| Compound | Space group | Case | Method | Remark | Magnetization M [μB/atom] | experimental value |
|---|---|---|---|---|---|---|
| monoclinic CoPt₃ | C2/m, monoclinic | +2.4% biaxial strain in the (001) plane | PBEsol | - | 0.7 | unstrained Co0.25Pt0.75 (Pm-3m): saturation moment per atom = 0.7 μB |
| tetragonal Co₂IrAl₃ | P4/mmm, tetragonal | - | HSE06 | - | 0.2 | - |
| cubic FePd₇ | Fm-3m, cubic | - | HSE06 | - | 0.7 | - |
| triclinic TiAgCl₆ | P-1, triclinic | - | mBEEF | - | 0.1 | - |
| monoclinic Fe₅Ru | C2/m, monoclinic | - | PBEsol | - | 2.0 | - |
| hexagonal ZrNi₂Ag₃ | P6/mmm, hexagonal | on the lattice of ZrNi2Zn3 | r2SCAN | - | 0.0 | - |
| tetragonal MnCo₂AuN | P4/mmm, tetragonal | on the lattice of MnCo2CuN | HSE06 | - | 1.5 | - |
| tetragonal iron palladium | I4₁/amd, tetragonal | - | PBEsol | - | 1.6 | FePd (disordered fcc, Fm-3m): saturation moment per atom = 1.5 μB (298 K, atomically disordered) |
| orthorhombic Zr₂Ta₂CoIrSi₄ | C222, orthorhombic | - | r2SCAN | - | 0.2 | - |
| trigonal MoMn₃Ge₂C₂ | P3m1, trigonal | - | HSE06 | doubtful: the cell isn't fully relaxed | 1.3 | - |
| orthorhombic Rb₂VCl₃F | Immm, orthorhombic | +2.4% uniaxial strain along [001], other dimensions held | PBEsol | not the ground state | 0.4 | - |
| tetragonal MoAu₆Al | P4/mmm, tetragonal | - | HISS | not the ground state | 0.5 | - |